First-principles data

Crystal & Symmetry & Method & Volume [Å³/atom] & expt. \\
\hline
Ba$_{2}$OTe & P4/nmm & r2SCAN+rVV10 & 31.8 & volume = 31.49 Å³/atom (200 K, diffraction) \\
Ta2S & P4/nmm & vdW-DF3-opt2 & 16.8 & Ta2S (Pbcm): volume = 17.35 Å³/atom (diffraction) \\
Mn7Fe & Fm-3m & r²SCAN & 13.5 & - \\
Zn$_{4}$CoO$_{5}$ & P3m1 & r2SCAN+U & 11.8 & - \\